We ran HSE06 hybrid DFT on CaBaOS (P6$_{3}$mc) and found that its calculated band gap is 4.49 eV.
We ran B3LYP on MgZnO2 (P4/mmm) (+3% uniaxial strain along [110]) and found that its calculated direct band gap is 4.883 eV. When MgZnO2 (alloy, P63mc) is measured, the band gap is 4.5 eV (film).
We ran r2SCAN meta-GGA on L10 PtCo (P4/mmm) (+2.4% uniaxial strain along [110]) (remark: without LO-TO splitting) and found that its ω$_{max}$(Γ) is 215 cm^-1.
We ran HSE06 hybrid DFT on AuIr$_{2}$ScB$_{2}$ (Cmmm) (remark: without LO-TO splitting) and found that its ω$_{max}$(Γ) is 652 cm^-1.
We ran PET-MAD-S 1.6 (machine-learned potential) on LiLuSeTe (P3m1) and found that its volume per atom is 27.0 Å³/atom.
When YLa$_{3}$Se$_{6}$ (P3m1) is calculated with MACE-MPA-0 (machine-learned potential), the lowest zone-center optical phonon frequency (negative if imaginary) is 40.33 cm^-1.
We ran WC on Cd3Se2Te (P3m1) and found that its volume per atom is 30.3 Å³/atom.
When D022-GaMn$_{3}$ (I4/mmm) (-2% uniaxial strain along [001]) is calculated with DFT-LDA, the calculated band gap is 0.00 eV. Experiment gives unstrained GaMn3 (tetragonal DO22, I4/mmm) a band gap of 0 eV (a metal, no gap).
When ScY$_{2}$MgO (P4/mmm) is calculated with SCAN+rVV10, the N(E) within ~0.2 eV of E$_{F}$ is 0.809 states/eV per atom.
We ran DFT-LDA on Bi$_{3}$SnIn$_{5}$Te (P1) (remark: doubtful: it includes the strain energy of another functional's geometry) and found that its formation energy is -0.03 eV per atom.
We ran WC on InAuHf (F$\bar{4}$3m) and found that its CBM effective mass is 0.30 m0.
We ran PBEsol+U on ZnAuNd$_{2}$Si$_{2}$ (P$\bar{6}$m2) (at 6 GPa) and found that its magnetization M is 1.12 μB per atom.